Experiment gives ZnS (P63mc) an electron mass of 0.28 m_e (experimental value quoted from Madelung's 1992 compilation). AM05 predicts that 2H-ZnS has a mean electron effective mass of 0.18 electron masses. PBEsol predicts that NbWMo2Ge8 (niobium tungsten molybdenum germanide) (#47) (uniaxial [100] strain of -1%) has a lattice constant a of 3.278 Å, a lattice constant b of 6.663 Å, a lattice constant c of 8.272 Å, a density of 9.646 g/cm³, a mean distance to the nearest neighbour of 2.683 Å and a shortest distance from Mo to its first shell of neighbours of 2.685 Å. PBE predicts that berlinite AlPO4 (P3121) (-1% biaxial strain in the (0001) plane) has a strain normal to the (0001) plane of 0.304 %. PBE+D3(BJ) predicts that AgSb2GaSe5 (#156) has a density of states within about 0.2 eV of the Fermi level of 0.223 states/eV per atom. Measurements on ZrMn2 (MgZn2 type (C14), P63/mmc) find a = 5.039, c = 8.279 Å. PBEsol gives C14 ZrMn2 (P63/mmc) (no spin) a lattice constant a of 4.853 Å, a lattice constant c of 8.073 Å, a density of 8.111 g/cm³ and a mean distance to the nearest neighbour of 2.552 Å. PW91 gives TaSi3C2Ge2 (#6) (uniaxial [100] strain of -0.8%) a density of states within about 0.2 eV of the Fermi level of 0.171 states/eV per atom. PBEsol gives the Ni-Al compound NiAl2 (#225) (in the RhAl2 lattice) a net magnetic moment of 0.0 μB per atom. LDA predicts that SnGeF8 (#12) has a volume of 12 Å³ per atom. GFN1-xTB (tight binding) gives SnSi7C4Ge4 (#156) ((0001)-plane biaxial strain: -1.6%) a volume of 17 Å³ per atom. PBEsol predicts that YScO3 (yttrium scandium oxide) (#194) has a volume of 13 Å³ per atom. PET-OMat-S (machine-learned potential) predicts that HfZr2N3 (hafnium zirconium nitride) (#194) has a formation energy of -1.8 eV per atom. PBEsol gives ZnSc2O4 (Fd-3m) a volume of 12 Å³ per atom. SevenNet-l3i5 (machine-learned potential) predicts that Bi4AsO4Br (#12) ((001)-plane biaxial strain: -3%) has an energy relative to the unstrained cell of 10.50 meV/atom and a mean in-plane stress, positive in tension of -2.845 GPa. RPBE predicts that the Fe-Ir-Co-Ga compound Fe3Ir2Co3Ga2 (#99) has a net magnetic moment of 1.4 μB per atom. PBEsol predicts that Ba2ZnTeO6 (#225) (remark: doubtful) has a hole mass (harmonic mean over directions) of 1.109 m_e. PBEsol gives SnWO5 (Cm) (at 10 GPa) a volume of 12 Å³ per atom.